WC run on Hf₂Zr₂C₃N (space group R-3m) (remark: doubtful: it includes the strain energy of another functional's geometry) finished: formation energy from the elements = -1.36 eV per atom
r2SCAN+rVV10 run on AuGaCl₄ (space group C2/m), at 0.5 GPa finished: computed E_gap = 1.41 eV
DFT (PBEsol) run on ordered AlP₀.₂₅Sb₀.₇₅ (space group Pmm2), -1% biaxial strain in the (001) plane finished: lowest optical-branch frequency at the BZ center (negative for an imaginary mode) = 54.70 cm⁻¹
rev-vdW-DF2 run on SnSi₂C₃ (space group P3m1) finished: mean atomic volume = 12.7 Å³/atom
PBE+U run on Cs2GdAu7 (space group Cmcm) finished: formation energy from the elements = -0.30 eV per atom
WC run on FeAu₃ (space group Pm-3m) (remark: not the ground state) finished: mean atomic volume = 16.2 Å³/atom
DFT (PBEsol) run on VOBr (vanadium(III) oxide bromide), 2D sheet finished: density of states within about 0.2 eV of the Fermi energy = 0.783 states/eV per atom, spin polarization near EF = 99.54 %, mean in-plane stiffness (2D Young's modulus) = 93.74 N/m, largest on-site spin moment = 1.469 μB
DFT-LDA run on SnCdSSe (space group R3m), on the lattice of SnGeSSe (remark: without LO-TO splitting) finished: top zone-centre optical mode = 195 cm⁻¹
r2SCAN meta-GGA run on Sr₂PbSnO₆ (space group Fm-3m) finished: mean atomic volume = 14.3 Å³/atom
DFT-LDA run on c-zirconium oxide finished: mean atomic volume = 10.6 Å³/atom [lab value: volume = 10.99 Å³/atom (diffraction)]
r2SCAN meta-GGA run on W₅Mo (space group Cmmm) finished: density of states within about 0.2 eV of the Fermi energy = 0.431 states/eV per atom
DFT (PBEsol) run on ordered Mg₀.₂₅Zn₀.₇₅O (space group Amm2), +2% uniaxial strain along [100] finished: direction-averaged hole mass mh (harmonic mean) = 0.659 m0, elastic strain energy = 1.772 meV atom⁻¹, longitudinal stress in uniaxial tension (+) or compression (−) = 2.396 GPa
r2SCAN meta-GGA run on TlInV4O9 (space group C2/m) finished: largest on-site spin moment = 1.140 μB
DFT (PBEsol) run on β-elemental tantalum (space group P4₂/mnm) finished: a = 10.12 Å, c lattice constant = 5.280 Å, calculated density = 16.67 g/cm³, mean NN distance = 2.702 Å, min. NN distance for Ta = 2.632 Å [lab value: a = 10.194, c = 5.313 Å (β), density = 16.326 g/cm³ (β)]
WC+SOC run on LiPd (space group P-6m2), +3% biaxial strain in the (10-10) plane, other dimensions held finished: density of states within about 0.2 eV of the Fermi energy = 0.339 states/eV per atom, Fermi velocity averaged over the Fermi surface = 7.182 10⁵ m/s
PET-OMat-S+D3(BJ) (machine-learned potential) run on ordered Y₃Sc₀.₅Ga₀.₅N₄ (space group C2/m) finished: formation energy from the elements = -1.68 eV per atom
r2SCAN meta-GGA run on lisitsynite (KBSi₂O₆), +3% uniaxial strain along [001] finished: a = 4.682 Å, unit-cell parameter b = 9.912 Å, c lattice constant = 10.76 Å, calculated density = 2.689 g/cm³, mean NN distance = 1.655 Å, shortest bond length from K to its first coordination sphere = 2.709 Å [lab value: KBSi2O6 (P212121): a = 4.704, b = 9.963, c = 10.435 Å (diffraction, on the paper's own axes)]
DFT (PBEsol) run on CrNbCSi (space group R3m) finished: mean atomic volume = 12.2 Å³/atom
r2SCAN meta-GGA run on ordered In₀.₅Ga₀.₅Se, 2D sheet finished: CBM effective mass = 0.17 m0
PBE+U run on Li4MnVO6 (space group C2/c) finished: largest on-site spin moment = 3.100 μB
DFT (PBE) run on Ti₃NbN₄ (space group Pm-3m) finished: lowest optical-branch frequency at the BZ center (negative for an imaginary mode) = 189.4 cm⁻¹
EAM (force field) run on ordered W₀.₅Mo₀.₅Al₅ (space group P312), +2% biaxial strain in the (10-10) plane finished: mean atomic volume = 17.4 Å³/atom
PET-OMAD-S (machine-learned potential) run on AlBSb2 (space group Amm2) (remark: doubtful: it includes the strain energy of another functional's geometry) finished: formation energy from the elements = 0.64 eV per atom
DFT (PBEsol) run on BaHfSiCl (space group R3m) finished: formation energy from the elements = -0.93 eV per atom
DFT (PBE) run on Nb₂O₅ (niobia) (space group Pbam), +0.75% biaxial strain in the (010) plane finished: longest Nb–neighbour distance in the first coordination sphere = 2.104 Å
DFT (PBEsol) run on ordered SrHf₀.₅Ti₀.₅O₃ (space group P4/mmm), +1.5% uniaxial strain along [110] finished: ⟨ε⊥⟩ = -0.292 %
rVV10 run on GeSc₂Sb₂Te₇ (space group P3m1) finished: mean atomic volume = 31.6 Å³/atom
PET-MAD-S 1.6 (machine-learned potential) run on In₂Ga₂NAs₃ (space group Pm), +1% biaxial strain in the (100) plane finished: mean atomic volume = 22.3 Å³/atom
HSE06@PBE run on PbZn5SeTe5 (space group P3m1) (remark: doubtful: the step to a band edge, which was taken from another method's bands, may not hold here) finished: computed direct gap Eg,dir = 0.877 eV
DFT (PBEsol) run on CsCl-type TaMo, +3.6% shear strain between [001] and [110] (remark: doubtful) finished: elastic strain energy = 3.027 meV atom⁻¹
HSE06@PBE run on ordered Ba₀.₅Sr₀.₅O (space group R-3m) finished: computed direct gap Eg,dir = 4.003 eV
PBE+D3(BJ) run on NbTi₂MoS₈ (space group P-6m2) finished: a = 3.261 Å, c lattice constant = 23.51 Å, calculated density = 4.149 g/cm³, mean NN distance = 2.426 Å, shortest bond length from Nb to its first coordination sphere = 2.456 Å, longest Nb–neighbour distance in the first coordination sphere = 2.456 Å